{"formula": "ordered Hf0.5Ti0.5Se2", "sg": "P2/m", "xc": "vdW-DF2", "atomic volume [Å³ per atom]": 26.5}
{"formula": "Pd5 Ti3", "sg": "P4/mmm", "case": "+0.8% biaxial strain parallel to (110)", "xc": "MEAM (force field)", "atomic volume [Å³ per atom]": 15.4}
{"formula": "Cl6 Na3 Sc1", "sg": "R-3", "xc": "DFT (r2SCAN)", "atomic volume [Å³ per atom]": 24.8}
{"formula": "Ir4Ni", "sg": "I4/m", "xc": "DFT (PBEsol)", "atomic volume [Å³ per atom]": 13.4}
{"formula": "Cs1 H1 S3", "sg": "P21", "xc": "r²SCAN+SOC", "atomic volume [Å³ per atom]": 28.2}
{"formula": "Ca3 Ge1 O5", "sg": "P-43m", "xc": "rigid-ion Morse (force field)", "atomic volume [Å³ per atom]": 14.8}
{"formula": "Pt1 Ta5", "sg": "Cmmm", "xc": "DFT (PBEsol)", "atomic volume [Å³ per atom]": 17.1}
{"formula": "FeAl", "sg": "Pm-3m", "xc": "HISS", "remark": "doubtful: this method may have relaxed the cell to another structure than the given one", "atomic volume [Å³ per atom]": 13.3, "measured": "volume 12.32 Å³/atom (diffraction)"}